First-principles data

We ran optB88-vdW on B2 AlIr and found that its volume is 13.7 Å^3/atom.
We ran PET-MAD-S 1.6 (machine-learned potential) on InVC2 (R3m) and found that its volume is 13.9 Å^3/atom.
We ran r²SCAN on anatase TiO2 ((100) biaxial strain, ε = -0.8%) and found that its volume is 11.3 Å^3/atom. In experiments on unstrained TiO2 (I41/amd), the volume is 11.17 Å³/atom (diffraction).
We ran rigid-ion Morse (force field) on Mg2TiSn3O10 (magnesium titanium tin oxide) (No. 8) ((001) biaxial strain, ε = +0.75%) and found that its volume is 12.8 Å^3/atom.
When atokite (Pd3Sn) is calculated with PET-OMAD-S (machine-learned potential), the volume is 15.7 Å^3/atom. When it is measured, the volume is 15.61 Å³/atom (diffraction).
We ran PET-OMAD-S (machine-learned potential) on MoReS2Te2 (No. 44) and found that its volume is 21.4 Å^3/atom.
When GeSi5C2 (No. 25) ((001) biaxial strain, ε = +1%) is calculated with PET-OMAD-S (machine-learned potential), the volume is 14.9 Å^3/atom.
When BaPbTi2O6 (P4/mmm) is calculated with GGA-PBEsol, the volume is 12.3 Å^3/atom.